Calculated properties

Calculations on LaZnSi (space group P$\bar{6}$m2) with r2SCAN+SOC yield a mean atomic volume of 22.6 Å^3/atom. Calculations on GaCu$_{3}$ (space group Pm$\bar{3}$m) with DFT-PBEsol yield a mean atomic volume of 12.1 Å^3/atom. With DFT-PBEsol, we obtain for ScIn2Te2S2 (space group Cm) a mean atomic volume of 25.9 Å^3/atom. With DFT-r2SCAN, we obtain for In2GaTe3 (space group P-3m1) (+1% biaxial strain in the (0001) plane) a mean atomic volume of 28.9 Å^3/atom. With DFT-HSE06, we obtain for BSi2As (space group I-42d) (at 1.5 GPa) a mean atomic volume of 15.9 Å^3/atom. Calculations on Ge5SSeTe3 (space group Cm) (+1% biaxial strain in the (001) plane) with DFT (LDA) yield a mean atomic volume of 24.0 Å^3/atom. Calculations on Mg$_{2}$MnRuAl$_{2}$ (space group Cmmm) with N12 yield a mean atomic volume of 17.8 Å^3/atom. Calculations on Zn$_{3}$S$_{2}$Te (space group I$\bar{4}$m2) ((001) plane strained biaxially by +3.6%) with DFT-r2SCAN yield a mean atomic volume of 22.9 Å^3/atom. With DFT-PBEsol, we obtain for ScIn2Ga2N5 (space group Imm2) a mean atomic volume of 13.5 Å^3/atom. Calculations on Sr$_{4}$SnTe$_{5}$ (space group I4/mmm) with SG4 yield a mean atomic volume of 35.1 Å^3/atom. Calculations on ordered Sn$_{0.5}$Ge$_{0.5}$Se$_{0.5}$Te$_{0.5}$ (space group R3m) ((0001) plane strained biaxially by -1.5%) with DFT-r2SCAN yield a mean atomic volume of 28.0 Å^3/atom. With r2SCAN+D3(BJ)-ATM, we obtain for PdF$_{4}$ (space group Fdd2) a mean atomic volume of 12.3 Å^3/atom. In the lab, it shows a volume of 12.57 Å³/atom (diffraction).